crystal & symmetry & system & functional & remark & result & observed \\
\hline
CsAu & F-43m & - & HSE06 & - & theoretical direct band gap 3.36 eV; theoretical band gap with SOC 3.30 eV & CsAu (Pm-3m): optical gap 2.6 eV (optical absorption) \\
Rb$_{10}$MoAs$_{14}$O$_2$S$_2$I$_2$ & P1 & - & r2SCAN & - & formation enthalpy -0.9 eV/atom & - \\
LaRuSiO$_5$ & C2/c & - & HSE06 & - & theoretical band-gap energy 2.1 eV & - \\
Cu$_6$Sn & P2$_1$/m & - & r2SCAN & - & density ρ 8.80 g/cm^3; formation energy with respect to competing phases 28 meV per atom; cohesive energy E$_c$ 3.78 eV/atom; total density of states (TDOS) at E$_F$ 0.29 per eV per atom & - \\
CaCuAs & P6$_3$/mmc & - & r2SCAN & - & theoretical band-gap energy 0.1 eV & - \\
Li$_6$Nb$_4$Mn$_5$H$_{30}$ & Imm2 & - & r2SCAN & - & modulus of rigidity 61 GPa; E-modulus 152 GPa & - \\
InPaO$_4$ & Pbcn & - & r2SCAN & - & theoretical band-gap energy 3.3 eV & - \\
LiGaBr4 & P21/c & (012) surface & r²SCAN+rVV10 & - & surface energy γ 0.1 J/m^2 & - \\
NiPd3Au7 & Cm & - & r2SCAN & - & total magnetic moment per atom 0.0 μ_B/atom & - \\
YFeSi & Pnma & - & PBEsol & - & modulus of rigidity 58 GPa; E-modulus 147 GPa & - \\
ZrOTe & P4/nmm & - & r²SCAN+rVV10 & - & total magnetic moment per atom 0.0 μ_B/atom & - \\
CuMgO2 & No. 12 & - & r²SCAN+U & with a gain too small to trust & spin-spiral rotation angle per unit length 307 ° per nm; spin-spiral wavelength λ 12 Å; deviation from collinearity of the nearest mutually rotated spins in the spin spiral 82 degrees & - \\
TiMo$_2$In & Cmc2$_1$ & - & r2SCAN & - & total magnetic moment per atom 0.0 μ_B/atom & - \\
UTi & P6/mmm & (11-21) surface & r2SCAN & - & surface energy γ 2.1 J/m^2 & - \\
NaMgSb & P4/nmm & - & HSEsol & - & theoretical direct band gap 1.71 eV; theoretical band gap with SOC 1.36 eV; density ρ 3.48 g/cm^3; formation energy with respect to competing phases -119 meV per atom & - \\
Fe5Si3 & Pbam & (001) surface & r2SCAN & - & surface energy γ 1.9 J/m^2 & - \\
Fe$_4$Ir(101) & I4/m & - & r2SCAN & - & surface energy γ 2.6 J/m^2 & - \\
Ti$_7$CrC$_8$ & Fm-3m & - & r2SCAN & - & maximum atomic magnetic moment μ$_{max}$ 1.69 μB; magnetic polarization J 0.00 T; absolute value of the spin polarization at E$_F$ 0.00 %; FM stabilisation energy against the most favourable competing order -45 meV per magnetic atom & - \\
Ti$_3$W$_5$Co$_2$ & P4/mmm & - & r2SCAN & the magnetic order is undecided & maximum atomic magnetic moment μ$_{max}$ 1.41 μB; magnetic polarization J 0.00 T; absolute value of the spin polarization at E$_F$ 0.00 %; FM stabilisation energy against the most favourable competing order -1 meV per magnetic atom & - \\
CsV3Se2S & P21/m & - & r²SCAN+D4 & - & formation enthalpy -1.1 eV/atom & - \\
ScMg$_2$Si$_2$ & P6$_3$/mmc & - & r2SCAN & - & formation enthalpy -0.3 eV/atom & - \\
Cu$_2$ZnMnIn$_2$O$_6$ & Pc & - & r²SCAN+U & - & modulus of rigidity 35 GPa; E-modulus 98 GPa & - \\
orthorhombic dicalcium silicide & - & - & diffusion Monte Carlo on cohesion (with LDA's fixed nodes) & - & E$_{coh}$ (DMC) 3.27 eV/atom & - \\
Hf5TaAs3 & Pnnm & - & r2SCAN & - & formation enthalpy -0.9 eV/atom & - \\